Calculated properties

* Nb3TiC2Ge2 (space group P3m1): LDA (VWN) mean density of states in a window of roughly ±0.2 eV centred on E<sub>F</sub> 0.491 states/eV per atom
* CrB2 (space group R-3m), +2.4% biaxial strain in the (10-10) plane, other dimensions held: optB88-vdW mean density of states in a window of roughly ±0.2 eV centred on E<sub>F</sub> 0.450 states/eV per atom
* MoNbAs3 (space group C2/m): HSE06 mean density of states in a window of roughly ±0.2 eV centred on E<sub>F</sub> 0.327 states/eV per atom
* CdLaAu<sub>2</sub>Zn<sub>2</sub> (space group P-3m1), [11-20] axis strained uniaxially by +1.5%: r2SCAN mean density of states in a window of roughly ±0.2 eV centred on E<sub>F</sub> 0.511 states/eV per atom, strain energy per atom 1.487 meV per atom, σ<sub>uniaxial</sub> (tensile > 0) 1.486 GPa
* Ta<sub>2</sub>Nb<sub>3</sub>Ti<sub>2</sub> (space group R-3m), in the Ta<sub>2</sub>W<sub>3</sub>Ti<sub>2</sub> lattice: AM05 mean density of states in a window of roughly ±0.2 eV centred on E<sub>F</sub> 1.592 states/eV per atom
* I (space group I4/mmm): GAM mean density of states in a window of roughly ±0.2 eV centred on E<sub>F</sub> 0.519 states/eV per atom, average Fermi velocity 11.93 10⁵ m/s
* Mn2AlB2 MAB phase (space group Cmmm), -1.2% biaxial strain in the (100) plane: HISS mean density of states in a window of roughly ±0.2 eV centred on E<sub>F</sub> 0.170 states/eV per atom, degree of spin polarisation around E<sub>F</sub> -9.56 %, largest on-site spin moment 0.871 μB; vs expt.: unstrained Mn2AlB2 (Cmmm): ordered moment = 0.71 μB (for Mn, at 1.6 K, by neutron diffraction)
* Ta5W3 (space group R32), +1% uniaxial strain along [0001]: vdW-DF-C09 mean density of states in a window of roughly ±0.2 eV centred on E<sub>F</sub> 1.093 states/eV per atom
* L10 CoPt (space group P4/mmm), [001] axis strained uniaxially by +1%: optB88-vdW mean density of states in a window of roughly ±0.2 eV centred on E<sub>F</sub> 1.128 states/eV per atom, average Fermi velocity 3.707 10⁵ m/s, degree of spin polarisation around E<sub>F</sub> -64.86 %, largest on-site spin moment 1.822 μB, strain energy per atom 0.696 meV per atom, σ<sub>uniaxial</sub> (tensile > 0) 2.068 GPa; vs expt.: CoPt (P4/mmm): ordered moment = 1.7 μB (for Co, on a powder)
* Y2Ru3Cu (space group R-3m): LDA mean density of states in a window of roughly ±0.2 eV centred on E<sub>F</sub> 1.081 states/eV per atom
* CuSnBi (space group R-3m), under an applied pressure of 6 GPa: PBEsol (remark: doubtful) mean density of states in a window of roughly ±0.2 eV centred on E<sub>F</sub> 0.362 states/eV per atom
* TiNbGaC (space group P-6m2): TM mean density of states in a window of roughly ±0.2 eV centred on E<sub>F</sub> 0.299 states/eV per atom
* Cd<sub>3</sub>S<sub>2</sub>Te (space group Immm): HSE06 mean density of states in a window of roughly ±0.2 eV centred on E<sub>F</sub> 0.067 states/eV per atom
* TaNiSi<sub>2</sub> (space group Cmcm): r2SCAN mean density of states in a window of roughly ±0.2 eV centred on E<sub>F</sub> 0.442 states/eV per atom, shear modulus (VRH average) 74.71 GPa, Young's modulus (Voigt–Reuss–Hill average) 196.6 GPa, Poisson's ratio (Voigt–Reuss–Hill average) 0.316, polycrystalline longitudinal elastic wave velocity v<sub>l</sub> 5.550 km s⁻¹, v<sub>t</sub> (polycrystal) 2.879 km s⁻¹
* VMnGaC (space group P6<sub>3</sub>mc): PBEsol mean density of states in a window of roughly ±0.2 eV centred on E<sub>F</sub> 0.684 states/eV per atom, degree of spin polarisation around E<sub>F</sub> 17.80 %, largest on-site spin moment 1.629 μB, magnetocrystalline anisotropy energy (positive for an easy axis) -0.031 meV per atom, MCA energy density (+ easy axis, − easy plane) -0.437 MJ/m³, M<sub>orb</sub> for the most magnetic atomic species 0.006 μB
* TiGa<sub>7</sub> (space group Fm-3m), biaxial ε<sub>∥</sub> = +0.5%, (001) plane: PBEsol mean density of states in a window of roughly ±0.2 eV centred on E<sub>F</sub> 0.531 states/eV per atom, strain energy per atom 0.298 meV per atom, direction-averaged in-plane stress σ<sub>ip</sub> (positive for tension) 0.612 GPa
* W<sub>2</sub>GaC (space group P6<sub>3</sub>/mmc): BLYP mean density of states in a window of roughly ±0.2 eV centred on E<sub>F</sub> 0.581 states/eV per atom
* AgCu<sub>2</sub>Al<sub>4</sub> (space group Cmmm), in the RhCu<sub>2</sub>Al<sub>4</sub> lattice: r2SCAN mean density of states in a window of roughly ±0.2 eV centred on E<sub>F</sub> 0.244 states/eV per atom
* LaSb<sub>2</sub> (space group Cmmm), in the LaBi<sub>2</sub> lattice: r2SCAN mean density of states in a window of roughly ±0.2 eV centred on E<sub>F</sub> 0.415 states/eV per atom
* Sn<sub>2</sub>NbTe<sub>4</sub> (space group C2/m): PBEsol mean density of states in a window of roughly ±0.2 eV centred on E<sub>F</sub> 0.530 states/eV per atom
* MoSi2-type Cr<sub>2</sub>Al, under an applied pressure of 6 GPa: LDA mean density of states in a window of roughly ±0.2 eV centred on E<sub>F</sub> 0.850 states/eV per atom, average Fermi velocity 2.757 10⁵ m/s
* Pd<sub>3</sub>Ga<sub>2</sub> (space group P-3m1): PBEsol mean density of states in a window of roughly ±0.2 eV centred on E<sub>F</sub> 0.496 states/eV per atom
* HfCdMg<sub>2</sub> (space group P4/mmm): PBEsol mean density of states in a window of roughly ±0.2 eV centred on E<sub>F</sub> 0.672 states/eV per atom, average Fermi velocity 4.482 10⁵ m/s
* Cu<sub>4</sub>Ag<sub>3</sub>Sn<sub>3</sub> (space group P3m1): revTPSS mean density of states in a window of roughly ±0.2 eV centred on E<sub>F</sub> 0.363 states/eV per atom
* In<sub>2</sub>ZrC (space group P6<sub>3</sub>/mmc): r2SCAN mean density of states in a window of roughly ±0.2 eV centred on E<sub>F</sub> 0.823 states/eV per atom, shear modulus (VRH average) 34.49 GPa, Young's modulus (Voigt–Reuss–Hill average) 92.37 GPa, elastic modulus C<sub>11</sub> 145.2 GPa, elastic modulus C<sub>12</sub> 66.50 GPa, elastic modulus C<sub>13</sub> 66.20 GPa
* anti-CdCl2-type Y<sub>2</sub>C: SCAN mean density of states in a window of roughly ±0.2 eV centred on E<sub>F</sub> 0.773 states/eV per atom, average Fermi velocity 2.245 10⁵ m/s
* Mg<sub>3</sub>Pt<sub>4</sub>Al (space group I4/mmm): SG4 mean density of states in a window of roughly ±0.2 eV centred on E<sub>F</sub> 0.197 states/eV per atom
* Rh<sub>2</sub>Ni (space group P-3m1): vdW-DF2 mean density of states in a window of roughly ±0.2 eV centred on E<sub>F</sub> 1.669 states/eV per atom, average Fermi velocity 3.356 10⁵ m/s, degree of spin polarisation around E<sub>F</sub> -10.54 %, largest on-site spin moment 0.286 μB
* ScNiAl2 (space group Cmcm): PBEsol mean density of states in a window of roughly ±0.2 eV centred on E<sub>F</sub> 0.446 states/eV per atom
* Ti<sub>4</sub>Mn<sub>3</sub>Ru (space group Pmmm), (001) plane strained biaxially by -2.4%, remaining dimensions unchanged: r2SCAN (remark: doubtful) mean density of states in a window of roughly ±0.2 eV centred on E<sub>F</sub> 0.682 states/eV per atom, degree of spin polarisation around E<sub>F</sub> -65.41 %, largest on-site spin moment 1.251 μB
* TiWMoCo (space group Imm2): PBEsol mean density of states in a window of roughly ±0.2 eV centred on E<sub>F</sub> 1.039 states/eV per atom, average Fermi velocity 3.138 10⁵ m/s, degree of spin polarisation around E<sub>F</sub> 5.53 %, shear modulus (VRH average) 75.92 GPa, Young's modulus (Voigt–Reuss–Hill average) 204.1 GPa, largest on-site spin moment 0.870 μB
* TaMoN2 (space group P-6m2): PBEsol mean density of states in a window of roughly ±0.2 eV centred on E<sub>F</sub> 0.445 states/eV per atom, average Fermi velocity 4.905 10⁵ m/s, shear modulus (VRH average) 200.1 GPa, Young's modulus (Voigt–Reuss–Hill average) 507.5 GPa, elastic modulus C<sub>11</sub> 638.8 GPa, elastic modulus C<sub>12</sub> 190.1 GPa